DFT results

| Compound | Symmetry | Case | measured | Method | Remark | Result |
|---|---|---|---|---|---|---|
| orthorhombic Ti₃Sn | - | - | - | PET-OMat-S (machine-learned potential) | - | V/N 18.0 Å³ per atom |
| tetragonal rutile SnO₂ | - | uniaxial [001] strain of -1% | unstrained SnO2 (tetragonal, P42/mnm): band gap 3.6 eV | vdW-DF3-opt1 | - | theoretical band gap 1.01 eV |
| CaYPt₂ | Amm2, orthorhombic | - | - | HSE | - | theoretical band gap 0.00 eV |
| GeTe₂ | I4/mcm, tetragonal | - | - | r²SCAN | - | V/N 28.3 Å³ per atom |
| RaCd2As2 | P-3m1 | - | - | MGGAC | - | average electron effective mass 0.10 m₀ |
| TiPtPdZn | I4̄m2, tetragonal | - | - | optB88-vdW | - | V/N 15.0 Å³ per atom |
| ZrIrCuAl | F4̄3m, cubic | - | - | GGA-PBEsol | - | V/N 15.3 Å³ per atom |
| Sc₃Ru₂Al | P4/mmm, tetragonal | - | - | HSE | without LO-TO splitting | highest-frequency Γ mode without LO–TO splitting 339 cm^-1 |
| ordered BeZnTe₀.₅S₁.₅ | Pm, monoclinic | - | - | SevenNet-l3i5+D3(BJ) (machine-learned potential) | - | Hill shear modulus 33.67 GPa; modulus of elasticity (Hill average) 87.15 GPa; maximum phonon frequency at Γ (simulation cell) 521.4 cm^-1; mixing enthalpy with respect to Pmn21 BeZnTe₂ and Pmn21 BeZnS₂ 57.15 meV per atom; Voigt-Reuss-Hill Poisson ratio ν_VRH 0.294; longitudinal wave velocity of the polycrystalline aggregate 5.268 km/s |
| RbScZnBr₆ | P312, trigonal | - | - | MACE-MPA-0 (machine-learned potential) | - | softest optical mode frequency at q = 0 (negative if unstable) 36.87 cm^-1 |
| Rb3RhH6 | Fm-3m | - | - | GGA-PBEsol | without LO-TO splitting | highest-frequency Γ mode without LO–TO splitting 1937 cm^-1 |
| chalcopyrite CuGaTe₂ | - | - | - | PET-MAD-S 1.6 (machine-learned potential) | - | maximum phonon frequency at Γ (simulation cell) 201.2 cm^-1 |
| FeRh₂In | P4/mmm, tetragonal | at a pressure of 12 GPa | - | GGA-PBEsol | without LO-TO splitting | highest-frequency Γ mode without LO–TO splitting 247 cm^-1 |
| Fe₄Pt₅ | I4/mmm, tetragonal | - | - | HSE | - | DOS within ~0.2 eV of EF 0.222 states/eV per atom; spin polarisation in the vicinity of the Fermi level -22.42 %; maximum atom-resolved spin moment 3.597 μ_B |
| Nb₃Sb | Pm3̄n, cubic | at a pressure of 8 GPa | Nb3Sb (Pm-3n) at ambient pressure: volume 18.19 Å³/atom (diffraction) | PET-OMAD-S (machine-learned potential) | - | V/N 17.2 Å³ per atom |
| BN | F-43m | +3.6% uniaxial strain along [111], other dimensions held | unstrained BN (cubic, F-43m): band gap 6.0 eV (uncertainty 0.5 eV, X-ray emission spectra) | SCAN | - | theoretical band gap 4.86 eV |
| Y₃Sc₂Ga₂N₇ | I4/mmm, tetragonal | - | - | HSE | - | theoretical Eg (direct) 1.213 eV |
| NaN₃ | R3̄m, rhombohedral | - | formation enthalpy 21.7 kJ/mol (298.15 K) | BLYP+D3(BJ) | - | E_form -0.38 eV atom⁻¹ |
| Lu₂C₃N₆ | R3̄c, rhombohedral | - | - | r2SCAN+SOC | - | theoretical band gap 4.47 eV |
| Y2O2S | P63/mmc | - | - | r²SCAN | - | theoretical Eg (direct) 3.522 eV |
| Ca₃InO | Pm3̄m, cubic | - | - | GGA-PBEsol | - | DOS within ~0.2 eV of EF 0.701 states/eV per atom; direction-averaged ωp 3.578 eV; direction-averaged ρλ 15.62 10⁻¹⁶ Ω m² |
| DyTi₂Co₂ | I4/mmm, tetragonal | uniaxial [100] strain of +1.5% | - | r²SCAN | - | DOS within ~0.2 eV of EF 1.071 states/eV per atom; spin polarisation in the vicinity of the Fermi level -39.85 %; maximum atom-resolved spin moment 4.783 μ_B; uniaxial stress (tension positive) 2.175 GPa |
| ordered Cd₀.₂Hg₀.₈Te | R3m, rhombohedral | - | - | Stillinger-Weber (force field) | - | C44 13.89 GPa; Voigt-Reuss-Hill Poisson ratio ν_VRH 0.338; longitudinal wave velocity of the polycrystalline aggregate 2.870 km/s; polycrystalline shear wave velocity 1.422 km/s; Debye temperature ΘD from the average sound velocity 147.0 K |
| MnFeAl | P4/nmm, tetragonal | - | - | PET-OMat-S (machine-learned potential) | - | V/N 11.8 Å³ per atom |